First-principles data

PBEsol predicts that Ba2GaTaO6 (Fm-3m) has a low-frequency dielectric constant of 27.3.
HSE06@PBE predicts that Ca2LaRuO6 (R-3) (lattice fixed to that of Ba2LaRuO6) has a theoretical bandgap of 2.44 eV.
PBE predicts that Hf3ZrC2N2 (C2/m) (biaxial ε∥ = +2.4%, (001) plane) has an electronic DOS in a window of about ±0.2 eV centered on the Fermi energy of 0.244 states/eV per atom, an energy difference ΔE with respect to the unstrained lattice of 22.64 meV per atom and an average in-plane normal stress (+ tensile, − compressive) of 11.88 GPa.
RPBE predicts that IrPtNi2Si4 (Pm) (biaxial ε∥ = +2.4%, (100) plane) has an electronic DOS in a window of about ±0.2 eV centered on the Fermi energy of 0.340 states/eV per atom.
PBEsol predicts that Li4ScNbN4 (P2/m) (under uniaxial strain of -3% in the [100] direction) has an average electron effective mass of 0.62 m₀.
PBE gives Al6SbAs5 (P3m1) a theoretical smallest direct gap of 0.888 eV.
PBEsol predicts that HfW2TiO8 (Pm) (under uniaxial strain of -2% in the [010] direction) has a length of lattice vector a of 4.844 Å, a b lattice parameter of 2.860 Å, a c-axis length of 9.695 Å, a ρ of 8.926 g/cc, a mean nearest-neighbor separation of 1.967 Å and a distance from tungsten to the closest atom in its first coordination shell of 1.943 Å.
PBEsol predicts that GaIn3Sb4 (Amm2) has a frequency of the lowest Γ-point optical mode (negative values denote imaginary frequencies) of 31.27 cm⁻¹.
PBEsol predicts that ErYAgCd (F-43m) has a volume of 24.0 Å³ per atom.
PBEsol gives NaLiMn3O6 (C2) (remark: doubtful: the gap is so narrow that the bands may be inverted) an average electron effective mass of 2.33 m₀.
PBEsol gives PbSi3C4 (Cm) (lattice fixed to that of SnSi3C4) an average electron effective mass of 0.49 m₀.
As measured, CuGaO2 (Pna21) has a band gap of 1.47 eV (powder, diffuse reflectance absorption edge). HSEsol predicts that 2H-CuGaO2 (P63/mmc) has a theoretical bandgap of 2.16 eV.
r²SCAN predicts that HfZr2TiN4 (P2/m) (biaxial ε∥ = +3.6%, (001) plane) has a maximum distance from N to its first-shell neighbors of 2.310 Å and a (001) out-of-plane strain of -2.779 %.
LDA gives ZrO2 (Pbcn) an average electron effective mass of 1.38 m₀.
LDA predicts that Hf2GeSiO8 (I-4) (remark: doubtful) has a hole effective mass mh* harmonically averaged over directions of 1.391 m₀.
Experimentally, unstrained SiO2 (P42/mnm) has an optical gap of 8.75 eV (single crystal, 290 K, optical absorption threshold). PBE predicts that SiO2 (C2) (biaxial ε∥ = +1%, (001) plane) has a theoretical smallest direct gap of 5.562 eV.
PBE predicts that Sc2NbO5 (Cmc21) has a volume of 13.4 Å³ per atom.
PBEsol predicts that GaAl2AsSb2 (Imm2) (at a pressure of 4.5 GPa) (remark: without LO-TO splitting) has a highest Γ-point phonon frequency of 380 cm⁻¹.
PBE gives TiPtPd2Si4 (Pm) (ε = -3% along [010], all other strain components zero) an electronic DOS in a window of about ±0.2 eV centered on the Fermi energy of 0.549 states/eV per atom.
revTPSS gives Zn3PBi (Pmm2) a volume of 21.2 Å³ per atom.
LDA predicts that L10 PdMn (P4/mmm) (remark: not the ground state) has a total magnetic moment per atom of 2.20 μB/atom.
PBEsol gives HfSnSi2O8 (Pmmm) an enthalpy of formation of -2.50 eV/atom.
LDA predicts that Co3GeSi2 (Cmmm) (remark: doubtful: it includes the strain energy of another functional's geometry) has an enthalpy of formation of -0.39 eV/atom.
Measurements on unstrained TiO2 (rutile, P42/mnm) find a band gap of 3.0 eV. HSEsol gives rutile TiO2 (under uniaxial strain of +2.4% in the [001] direction) a theoretical bandgap of 3.22 eV.
PBE gives NbCr2TiP4 (Pm) (at a pressure of 6 GPa) a length of lattice vector a of 5.775 Å, a b lattice parameter of 3.390 Å, a c-axis length of 6.150 Å, a ρ of 5.351 g/cc, a mean nearest-neighbor separation of 2.376 Å and an average distance from the Ti site to its 6 nearest neighbors of 2.442 Å.
HSE06 gives Al2MoO6 (P42/mnm) a theoretical bandgap of 2.18 eV.
PBEsol predicts that AlGa2P3 (I-4m2) (biaxial ε∥ = +2%, (001) plane) has a hole effective mass mh* harmonically averaged over directions of 0.253 m₀, an energy difference ΔE with respect to the unstrained lattice of 6.409 meV per atom and an average in-plane normal stress (+ tensile, − compressive) of 2.557 GPa.
Experiment gives unstrained VC (Fm-3m) a volume of 9.14 Å³/atom (diffraction). LDA predicts that cubic VC (biaxial ε∥ = +1%, (001) plane) has a volume of 8.7 Å³ per atom.
r²SCAN gives NaCuO (I4/mmm) an average electron effective mass of 0.65 m₀.
BLYP predicts that CaZrBi2 (R-3m) has an enthalpy of formation of -0.62 eV/atom.
PBE gives CoPdNi2 (Pmm2) (+1.2% biaxial strain in the (010) plane) a theoretical bandgap of 0.00 eV.
MS2 predicts that Cr2WMoN4 (P3m1) has an electronic DOS in a window of about ±0.4 eV centered on the Fermi energy of 0.586 states/eV per atom.